{"compound": "β-Ga2Se3", "space_group": "Cc", "system": "on the r2SCAN structure", "method": "G0W0@r2SCAN", "computed minimum direct energy gap [eV]": 2.45, "experimental value": "band gap = 1.98 eV (β, 300 K, electrical)"}
{"compound": "BaB6", "space_group": "Pm-3m", "method": "HSE06", "computed minimum direct energy gap [eV]": 0.40}
{"compound": "cubic ceric oxide", "system": "geometry optimized with r2SCAN", "method": "HSE06", "computed minimum direct energy gap [eV]": 3.67, "experimental value": "smallest direct gap = 3.27 eV (cubic fluorite, powder, UV-vis absorption)"}
{"compound": "O11Pb2Se2V2", "space_group": "P-1, No. 2", "system": "geometry optimized with r2SCAN", "method": "PBE0", "computed minimum direct energy gap [eV]": 4.45}
{"compound": "BiErO9W2", "space_group": "Pnma, No. 62", "method": "HSE06+D3", "remark": "4f levels left out", "computed minimum direct energy gap [eV]": 4.30}
{"compound": "Pb7O4(BO3)Br3", "space_group": "C2/c", "method": "HSE06", "computed minimum direct energy gap [eV]": 3.00}
{"compound": "carlinite (dithallium sulfide)", "method": "PBEsol", "computed minimum direct energy gap [eV]": 0.95, "experimental value": "band gap = 1.12 eV (anti-CdI2-type superstructure, optical absorption)"}
{"compound": "GeK4P4S12", "space_group": "C2/c, No. 15", "system": "r2SCAN+rVV10 optimized structure", "method": "HLE17", "computed minimum direct energy gap [eV]": 2.34}